Simulation summary

formula, space group, case, method, remark, result, experiment
SbAlNP, P3m1, on the lattice of GaAlNP, PET-OMat-S (machine-learned potential), without LO-TO splitting, highest phonon wavenumber at q = 0 (without LO–TO splitting) 658 1/cm, -
TiV2NbO8, Cmmm, -, GGA-PBEsol, "doubtful: differences from other cells or methods may come from unequal k-meshes, smearings or other settings", largest on-site spin moment 1.020 μ_B, -
La2NiZnSb4, P-4m2, -, GGA-PBE, -, electronic DOS in a window of about ±0.2 eV centered on the Fermi energy 0.340 states/eV per atom, -
TiRh, P-6m2, -, GGA-PBEsol, -, electronic DOS in a window of about ±0.2 eV centered on the Fermi energy 1.452 states/eV per atom; ⟨vF⟩ 2.666 10⁵ m/s, -
LaCuCr3O8, P3m1, -, r²SCAN, -, "theoretical band gap on the k-point mesh, which may exceed the true gap (0 if below 0.1 eV) 0.00 eV", -
LaRh3, R-3m, -1% uniaxial strain along [11-20], PET-OMat-S (machine-learned potential), -, volume 18.4 Å³/atom, unstrained LaRh3 (R-3m): volume 18.06 Å³/atom (diffraction)
CoCrS2I2, -, two-dimensional (2D) nanosheet, GGA-PBEsol, -, electronic DOS in a window of about ±0.2 eV centered on the Fermi energy 0.282 states/eV per atom; spin polarization near EF 27.25 %; largest on-site spin moment 2.583 μ_B, -
W2PtNi, Pmmm, -, revTPSS, -, electronic DOS in a window of about ±0.2 eV centered on the Fermi energy 0.742 states/eV per atom; ⟨vF⟩ 3.657 10⁵ m/s, -